Calculated properties

1. orthorhombic SnAl₃ in Cmmm: WC bulk modulus 58 GPa
2. monoclinic ordered SnS₁.₂₅Se₀.₇₅ in Cm, at 2 GPa: LDA theoretical smallest direct gap 0.516 eV; vs experiment: SnS1.25Se0.75 (alloy, P-3m1) at ambient pressure: optical gap 1.71 eV (300 K, piezoreflectance)
3. hexagonal TiSiC₂ in P6₃mc: PET-OMat-S (machine-learned potential) formation energy -0.08 eV per atom
4. hexagonal PdNiSi in P-62m: PBEsol density of states within about 0.2 eV of the Fermi level 0.233 states/eV per atom
5. orthorhombic Ba₃HfTi₂O₉ in Pmm2, +1.6% biaxial strain in the (001) plane: WC electron effective mass 0.76 electron masses
6. monoclinic Ca₂CoAsO₆ in C2/m: PBE+U formation energy -2.32 eV per atom
7. alpha-Ga2O3 in R-3c: r2SCAN elastic constant C33 376.8 GPa, elastic constant C44 87.58 GPa
8. NaBaZrBiO6 in P4/nmm: r2SCAN (remark: doubtful) hole mass (harmonic mean over directions) 1.446 m_e
9. SnMoSe₄, 2D sheet, +2.4% uniaxial strain in its plane, at right angles to a shortest lattice vector: LDA density of states within about 0.2 eV of the Fermi level 0.326 states/eV per atom, uniaxial stress, positive in tension 1.488 N/m
10. tetragonal Mn₂CuAuIn₈ in P422: revTPSS magnetic moment 0.02 μB per atom
11. tetragonal Ba₂PbTi₃O₉ in P4/mmm: MACE-MPA-0 (machine-learned potential) formation energy -2.96 eV per atom
12. cubic MnGa₄ in Im-3m: PET-OMat-S (machine-learned potential) volume 17.7 Å³ per atom
13. SrScB4C4 in P4/m, -2% uniaxial strain along [110]: PBEsol density of states within about 0.2 eV of the Fermi level 0.119 states/eV per atom, energy relative to the unstrained cell 5.575 meV/atom, uniaxial stress, positive in tension -8.743 GPa
14. orthorhombic ordered Si₀.₅Ge₀.₅ in Ama2: HSE06@PBE theoretical band gap 1.01 eV; vs experiment: Si0.5Ge0.5 (alloy, amorphous): optical gap 1.43 eV (film, hydrogenated a-Si,Ge:H, about 50 at.% Ge, magnetron sputtered, Tauc plot)
15. orthorhombic ZrSi in Cmmm, started as Pmm2: PBEsol density of states within about 0.4 eV of the Fermi level 0.507 states/eV per atom, energy relative to the Cmmm structure -0.18 meV/atom
16. Heusler LiPd₂Ga: PBEsol volume 13.3 Å³ per atom